Simulation summary

Al2LuO6Y in I-42m by r2SCAN => enthalpy of formation -3.56 eV per atom
PdSe in P63/mmc by SCAN (remark: doubtful: it includes the strain energy of another functional's geometry) => enthalpy of formation -0.28 eV per atom
Cd6S2SeTe3 in Cm by Stillinger-Weber (force field) => softest optical mode frequency at q = 0 (negative if unstable) 57.27 cm^-1
O8SiTi3 in Cmmm by RPBE => calculated direct band gap 1.525 eV
cobalt metal in Fd-3m by PBE => density of states within about 0.2 eV of the Fermi energy 1.123 states/eV per atom, spin polarization ratio near the Fermi energy -73.85 %, G_VRH 81.55 GPa, Young's modulus E in the Hill approximation 213.7 GPa, stiffness matrix element C11 278.3 GPa, stiffness matrix element C12 142.4 GPa; vs experimental value: Co (P63/mmc): shear modulus 76.5 GPa, Young's modulus 211 GPa (in tension)
CaO2Zn in C2/m by rigid-ion Morse (force field) => mean atomic volume 11.6 Å³/atom
AlInN4Sc2 in Pmm2 by PBE => CBM effective mass 0.56 m₀
H4Mg3O5 in P-3m1 by LDA => calculated direct band gap 4.295 eV
Cd3MgS2Se2 in Cm, ε_biax = -3% in the (001) plane by SevenNet-l3i5+D3(BJ) (machine-learned potential) => total energy per atom referenced to zero strain 7.442 meV per atom, average of the two in-plane principal stresses (tension taken as positive) -1.511 GPa
LiNbO3-type lithium metatantalate, ε_biax = +2.4% in the (0001) plane by PET-OMat-S (machine-learned potential) => total energy per atom referenced to zero strain 7.870 meV per atom, average of the two in-plane principal stresses (tension taken as positive) 4.634 GPa
NiAg3In8 in C2, +0.5% uniaxial strain along [001] by PBEsol (remark: doubtful) => density of states within about 0.4 eV of the Fermi energy 0.376 states/eV per atom
Rb2AuCuO2 in C2/m by PBE => mean atomic volume 27.3 Å³/atom
ordered Ta0.5Nb0.5P in P4/mmm by r2SCAN => calculated electronic band gap 0.00 eV
FeO2TaTe2 in P2/m by PBEsol => mean Te-site bond distance (CN = 3) 2.711 Å
AsCa3I3 in Pm-3m by PBEsol => mean atomic volume 33.2 Å³/atom
rock-salt TiC in Fm-3m, -0.75% biaxial strain in the (001) plane by PBE => softest optical mode frequency at q = 0 (negative if unstable) 506.6 cm^-1
ordered Ge0.5Si2.5N4 in I-4, ε_biax = +2.25% in the (100) plane by GFN1-xTB (tight binding) => total energy per atom referenced to zero strain 9.296 meV per atom, average of the two in-plane principal stresses (tension taken as positive) 6.167 GPa
CrMoN2 in P-3m1 by MACE-MPA-0 (machine-learned potential) => stiffness matrix element C44 196.8 GPa
InH2F in P4/mmm by SCAN => density of states within about 0.2 eV of the Fermi energy 0.062 states/eV per atom
rutile hafnium(IV) oxide, ε_biax = -3% in the (001) plane by PET-OMat-S (machine-learned potential) (remark: without LO-TO splitting) => ω_max(Γ) 832 cm^-1; vs experimental value: unstrained HfO2 (P21/c): highest zone-centre phonon 773 cm⁻¹ (Raman scattering)
S8Sn3Ti in R-3m by PBE => stiffness matrix element C13 19.56 GPa, stiffness matrix element C33 81.81 GPa, stiffness matrix element C44 22.53 GPa, ν_H 0.246, longitudinal wave speed c_L in a polycrystal 4.215 km/s, shear sound speed (polycrystalline) 2.447 km/s
CdMnSSe in R3m by SevenNet-0 (machine-learned potential) => G_VRH 24.83 GPa, Young's modulus E in the Hill approximation 66.76 GPa, stiffness matrix element C11 109.3 GPa, stiffness matrix element C12 57.00 GPa, stiffness matrix element C13 49.53 GPa, stiffness matrix element C33 113.5 GPa
CoCu2Ni2 in R3m by PET-OMat-S (machine-learned potential) (remark: without LO-TO splitting) => ω_max(Γ) 282 cm^-1
Ga2Ge2Te5 in P-3m1, ε_biax = +0.8% in the (0001) plane by rev-vdW-DF2 => average of the two in-plane principal stresses (tension taken as positive) 0.602 GPa